Within HSE06, In₇NSb₆ (space group R3m) is found to have a density of states within about 0.4 eV of the Fermi energy of 0.095 states/eV per atom.

Sc2SbSe (space group R-3m) was studied in r2SCAN, where its Debye temperature from elastic constants equals 348.2 K.

Within PBEsol, ordered Mg₀.₅Hg₀.₅Te (space group P4̄m2) ((001) in-plane biaxial strain of +1%) (remark: without LO-TO splitting) is found to have a highest phonon wavenumber at q = 0 (without LO–TO splitting) of 244 1/cm.

ordered Ba₀.₅Sr₀.₅Mg₂ (space group F4̄3m) was studied in MACE-MPA-0 (machine-learned potential), where its Voigt–Reuss–Hill shear modulus equals 13.73 GPa, its isotropic Young's modulus in the Voigt–Reuss–Hill (VRH) scheme equals 34.08 GPa, its single-crystal elastic constant C11 equals 40.24 GPa, its single-crystal elastic constant C12 equals 12.78 GPa, its single-crystal elastic constant C44 equals 13.73 GPa and its Hill-averaged Poisson ratio equals 0.241.

Ni₅Pt (space group Cmmm) was studied in r2SCAN, where its magnetic moment equals 0.71 μB per atom.

Pd₅NiHf₃Mg₃ (space group Cmm2) (at 16 GPa) was studied in PET-MAD-S 1.6 (machine-learned potential), where its wavenumber of the lowest-lying optical phonon at the Brillouin zone centre (negative if imaginary) equals 50.75 1/cm.

YTeBr (space group Pmmn) was studied in DD-RSH-CAM, where its computed energy gap equals 2.53 eV.

CsRbLi2HfSe4 (space group P2) was studied in PBEsol, where its wavenumber of the lowest-lying optical phonon at the Brillouin zone centre (negative if imaginary) equals 23.93 1/cm.

Within optB86b-vdW, Ir₃Cr (space group Pm3̄m) ([111] axis strained uniaxially by +1%) is found to have a V/N of 13.9 Å³ per atom.

Within PBEsol, InZnAuBa (space group R3m) is found to have a Debye temperature from elastic constants of 171.5 K.

stannite ZnAg₂SiSe₄ (space group I4̄2m) was studied in HSE06, where its crystallographic density Dx equals 5.307 g/cm3, its average nearest-neighbour interatomic distance equals 2.411 Å, its lattice constant a equals 5.595 Å, its c lattice constant equals 12.49 Å and its average distance from Ag to its 4 nearest neighbors equals 2.654 Å.

Within SCAN+rVV10, BaCN₂ (space group R3̄m) ((0001) in-plane biaxial strain of +1%) is found to have a computed energy gap of 2.95 eV.

NiRb₂F₆ (space group Fm3̄m) was studied in r2SCAN, where its crystallographic density Dx equals 3.868 g/cm3, its average nearest-neighbour interatomic distance equals 2.052 Å, its lattice constant a equals 8.388 Å and its average distance from the Rb site to its 12 nearest neighbors equals 2.982 Å. In experiments on NiRb2F6 (Fm-3m), a = 8.462 Å (diffraction).

Within r2SCAN, Mo₂YLaN₆ (space group Pm) is found to have a V/N of 16.1 Å³ per atom.

HfWZn4 (space group F-43m) was studied in r2SCAN, where its lattice constant a equals 7.060 Å, its crystallographic density Dx equals 11.77 g/cm3 and its average nearest-neighbour interatomic distance equals 2.631 Å.

Within AM05, ordered PbS₀.₅Se₀.₂₅Te₀.₂₅ (space group P4mm) is found to have a ΔEf of -0.50 eV/atom.